How well do first-principles methods describe Pu3Zn22 (I41/amd)?

Density
- measured: 8.71 g/cm³ (X-ray density, X-ray diffraction)
- calculated, DFT-r2SCAN: 9.01 g/cm³

Volume
- measured: 16.59 Å³/atom (diffraction)
- calculated, DFT-r2SCAN: 16.01 Å³/atom